Simulation summary

At the DFT-PBEsol level, Sn3Pt2 (P6_3/mmc, No. 194) shows an a of 4.355 angstrom, a lattice parameter c of 13.00 angstrom, a density of 11.61 g/cc and an average nearest-neighbor distance of 2.722 angstrom. As measured, it has a = 4.334, c = 12.96 Å (hexagonal, X-ray diffraction).
At the DFT-r2SCAN level, Ga8P3As5 (P2) (-2.25% uniaxial strain along [100]) shows an a of 7.721 angstrom, a cell parameter along the b axis of 5.634 angstrom, a lattice parameter c of 8.788 angstrom, a density of 4.955 g/cc, an average nearest-neighbor distance of 2.382 angstrom and a smallest first-neighbour distance of phosphorus of 2.352 angstrom.
At the DFT-PBEsol level, GeSc2Se2Te2 (I-4m2) (-1.6% biaxial strain in the (001) plane) shows an a of 5.499 angstrom, a lattice parameter c of 11.45 angstrom, a density of 5.523 g/cc, an average nearest-neighbor distance of 2.747 angstrom, a smallest first-neighbour distance of germanium of 2.752 angstrom and a maximum distance from Ge to its first-shell neighbors of 2.898 angstrom.
At the PBE+D3(BJ) level, AlB5N3P3 (Amm2) (at 1.5 GPa) shows an a of 6.106 angstrom, a cell parameter along the b axis of 2.781 angstrom, a lattice parameter c of 16.10 angstrom, a density of 2.624 g/cc, an average nearest-neighbor distance of 1.613 angstrom and a smallest first-neighbour distance of phosphorus of 1.757 angstrom.
According to DFT-PBE, SnPbGe2 (R3m) (-0.5% uniaxial strain along [0001]) has an a of 4.471 angstrom, a lattice parameter c of 21.77 angstrom, a density of 6.227 g/cc, an average nearest-neighbor distance of 2.710 angstrom, a smallest first-neighbour distance of lead of 2.750 angstrom and a maximum distance from Pb to its first-shell neighbors of 2.772 angstrom.
According to DFT-PBEsol, strontium lanthanum gallate (SrLaGaO4) (I4mm, No. 107) (biaxially strained by +1% in the (110) plane) has an a of 3.845 angstrom, a lattice parameter c of 12.61 angstrom, a density of 6.417 g/cc, an average nearest-neighbor distance of 2.117 angstrom, a smallest first-neighbour distance of oxygen of 1.929 angstrom and a maximum distance from O to its first-shell neighbors of 2.423 angstrom. When unstrained SrLaGaO4 (K2NiF4 type, I4/mmm) is measured, the density is 6.388 g/cm³.
At the DFT-PBEsol level, Sc5Al2N7 (C2/m) shows an a of 10.22 angstrom, a cell parameter along the b axis of 3.081 angstrom, a lattice parameter c of 9.345 angstrom, a density of 4.281 g/cc, an average nearest-neighbor distance of 2.144 angstrom and a conventional-cell β of 96.41 °.
According to DFT-PBEsol, Li2AgHF2 (P-3m1) (-2.25% biaxial strain in the (0001) plane) has an a of 2.844 angstrom, a lattice parameter c of 8.250 angstrom, a density of 4.619 g/cc, an average nearest-neighbor distance of 2.061 angstrom, a smallest first-neighbour distance of hydrogen of 2.030 angstrom and a maximum distance from H to its first-shell neighbors of 2.030 angstrom.
According to DFT-PBEsol, Fe2BiAsO6 (R3) (+2% biaxial strain in the (0001) plane) has an a of 5.514 angstrom, a lattice parameter c of 13.67 angstrom, a density of 6.802 g/cc, an average nearest-neighbor distance of 1.919 angstrom, a smallest first-neighbour distance of bismuth of 2.281 angstrom and a maximum distance from Bi to its first-shell neighbors of 2.601 angstrom.
According to DFT-r2SCAN, hcp In (P63/mmc) has an a of 3.378 angstrom, a lattice parameter c of 5.371 angstrom, a density of 7.185 g/cc and an average nearest-neighbor distance of 3.319 angstrom. Experiment gives In (I4/mmm) a density of 7.36 g/cm³ (273 K).
At the rev-vdW-DF2 level, beta-PbO (Pbcm) (started as Pbcm) shows an a of 5.941 angstrom, a cell parameter along the b axis of 5.527 angstrom, a lattice parameter c of 4.786 angstrom, a density of 9.434 g/cc, an average nearest-neighbor distance of 2.258 angstrom and a shortest Pb nearest-neighbor distance of 2.258 angstrom. When PbO (Pbcm) is measured, a = 5.891, b = 5.489, c = 4.775 Å (diffraction, on the paper's own axes) and the density is 9.6 g/cm³ (β, orthorhombic (massicot)).
According to DFT (LDA), Na5RbS6 (Amm2, No. 38) (biaxially strained by +3% in the (010) plane) has an a of 5.374 angstrom, a cell parameter along the b axis of 12.99 angstrom, a lattice parameter c of 8.049 angstrom, a density of 2.322 g/cc, an average nearest-neighbor distance of 2.498 angstrom and a smallest first-neighbour distance of sulfur of 2.119 angstrom.
According to PBE+U, Al2V2CaO7 (C2/c, No. 15) has an a of 13.84 angstrom, a cell parameter along the b axis of 9.491 angstrom, a lattice parameter c of 5.456 angstrom and a conventional-cell β of 110.7 °.
According to DFT-PBE, VNbTi2Si4 (Pmmm, No. 47) has an a of 3.513 angstrom, a cell parameter along the b axis of 4.398 angstrom, a lattice parameter c of 7.533 angstrom, a density of 5.021 g/cc and an average nearest-neighbor distance of 2.556 angstrom.
At the DFT-PBEsol level, silver chromium disulfide (AgCrS2) (R3m, No. 160) (biaxially strained by +1% in the (0001) plane) shows an a of 3.510 angstrom, a lattice parameter c of 19.84 angstrom, a density of 5.270 g/cc, an average nearest-neighbor distance of 2.381 angstrom, a smallest first-neighbour distance of chromium of 2.363 angstrom and a maximum distance from Cr to its first-shell neighbors of 2.416 angstrom. Experiment gives unstrained AgCrS2 (R3m) a = 3.496, c = 20.53 Å (diffraction).
At the DFT-PBEsol level, Cd3Mn3O8 (C2/m, No. 12) (uniaxial [010] strain of +0.75%) shows an a of 10.80 angstrom, a cell parameter along the b axis of 5.892 angstrom, a lattice parameter c of 6.291 angstrom, a density of 6.226 g/cc, an average nearest-neighbor distance of 1.990 angstrom and a smallest first-neighbour distance of oxygen of 1.910 angstrom.
At the DFT-PBEsol level, anatase TiO2 (I41/amd) (+0.5% biaxial strain in the (110) plane) shows an a of 3.772 angstrom, a lattice parameter c of 9.611 angstrom, a density of 3.878 g/cc, an average nearest-neighbor distance of 1.931 angstrom, a smallest first-neighbour distance of oxygen of 1.931 angstrom and a maximum distance from O to its first-shell neighbors of 1.989 angstrom. When unstrained TiO2 (anatase, I41/amd) is measured, a = 3.78, c = 9.52 Å and the density is 3.84 g/cm³ (specific gravity).
According to DFT-PBE, ordered Ge0.75Si0.25 (P3m1, No. 156) has an a of 4.012 angstrom, a lattice parameter c of 13.17 angstrom, a density of 4.450 g/cc and an average nearest-neighbor distance of 2.451 angstrom.
At the DFT-r2SCAN level, AlCuAg (I4mm, No. 107) (pressurized to 16 GPa) shows an a of 3.018 angstrom, a lattice parameter c of 8.541 angstrom, a density of 8.471 g/cc, an average nearest-neighbor distance of 2.513 angstrom and a mean distance between the aluminum site and the 10 closest atoms of 2.609 angstrom.
According to DFT-PBEsol, InCd2SbO2 (I4/mmm, No. 139) has an a of 4.340 angstrom, a lattice parameter c of 11.74 angstrom, a density of 7.411 g/cc, an average nearest-neighbor distance of 2.380 angstrom, a smallest first-neighbour distance of cadmium of 2.287 angstrom and a maximum distance from Cd to its first-shell neighbors of 2.287 angstrom.
At the DFT-PBEsol level, ZnMg2O3 (P-3m1, No. 164) (biaxially strained by +1.5% in the (0001) plane) shows an a of 3.042 angstrom, a lattice parameter c of 7.250 angstrom, a density of 4.631 g/cc, an average nearest-neighbor distance of 2.123 angstrom, a smallest first-neighbour distance of magnesium of 2.114 angstrom and a maximum distance from Mg to its first-shell neighbors of 2.131 angstrom.
At the PBE+U level, RhNiF5 (Cmcm, No. 63) shows an a of 3.829 angstrom, a cell parameter along the b axis of 10.15 angstrom and a lattice parameter c of 9.660 angstrom.
According to DFT-PBE, Ni3Zn2Al (P4/mmm) (+2.4% uniaxial strain along [110]) has an a of 2.844 angstrom, a lattice parameter c of 8.990 angstrom, a density of 7.622 g/cc, an average nearest-neighbor distance of 2.492 angstrom, a smallest first-neighbour distance of aluminum of 2.473 angstrom and a maximum distance from Al to its first-shell neighbors of 2.844 angstrom.
At the DFT-PBE level, Pd2CoTi3Ge3 (Amm2, No. 38) shows an a of 3.732 angstrom, a cell parameter along the b axis of 11.46 angstrom, a lattice parameter c of 6.386 angstrom, a density of 7.699 g/cc, an average nearest-neighbor distance of 2.496 angstrom and a smallest first-neighbour distance of palladium of 2.500 angstrom.
At the DFT-PBEsol level, GaSc2Y2N5 (R3m, No. 160) (biaxially strained by -3% in the (0001) plane) shows an a of 3.165 angstrom, a lattice parameter c of 39.83 angstrom, a density of 5.876 g/cc, an average nearest-neighbor distance of 2.231 angstrom, a smallest first-neighbour distance of nitrogen of 2.160 angstrom and a maximum distance from N to its first-shell neighbors of 2.346 angstrom.
At the DFT-PBE level, AgFeO2 (Cmcm) shows an a of 3.015 angstrom, a cell parameter along the b axis of 5.385 angstrom, a lattice parameter c of 12.47 angstrom, a density of 6.419 g/cc and an average nearest-neighbor distance of 2.040 angstrom. As measured, AgFeO2 (delafossite, R-3m) has a density of 6.39 g/cm³ (single crystal, Berman balance in toluene).
According to DFT-r2SCAN, hexagonal YAlO3 (P63/mmc) has an a of 3.451 angstrom, a lattice parameter c of 11.39 angstrom, a density of 4.633 g/cc and an average nearest-neighbor distance of 1.930 angstrom. Experimentally, it has a = 3.68, c = 10.52 Å ((1,0)-type). Experimentally, YAlO3 (Pnma) has a density of 5.37 g/cm³ (298 K, Ce-activated).
At the PBE+D3(BJ) level, ScLuO2Br2 (P4mm, No. 99) shows an a of 3.669 angstrom, a lattice parameter c of 8.273 angstrom, a density of 6.140 g/cc and an average nearest-neighbor distance of 2.431 angstrom.
At the DFT (LDA) level, MnFe2Ni (P4/mmm) (+2% uniaxial strain along [001]) (remark: doubtful) shows an a of 2.392 angstrom, a lattice parameter c of 7.033 angstrom, a density of 9.296 g/cc, an average nearest-neighbor distance of 2.392 angstrom, a smallest first-neighbour distance of manganese of 2.392 angstrom and a maximum distance from Mn to its first-shell neighbors of 2.414 angstrom.
At the DFT-PBE level, WSnS4 (Imma, No. 74) shows an a of 6.776 angstrom, a cell parameter along the b axis of 7.777 angstrom, a lattice parameter c of 10.84 angstrom, a density of 5.009 g/cc, an average nearest-neighbor distance of 2.447 angstrom and a smallest first-neighbour distance of sulfur of 2.378 angstrom.
According to DFT-PBE, ordered Ga0.5Al0.5As0.5Sb0.5 (R3m, No. 160) has an a of 4.223 angstrom, a lattice parameter c of 20.76 angstrom, a density of 4.559 g/cc, an average nearest-neighbor distance of 2.547 angstrom, a smallest first-neighbour distance of aluminum of 2.550 angstrom and a maximum distance from Al to its first-shell neighbors of 2.691 angstrom.
According to PBE+U, CoCuGd4O8 (Cmmm, No. 65) has an a of 5.339 angstrom, a cell parameter along the b axis of 12.44 angstrom and a lattice parameter c of 5.344 angstrom.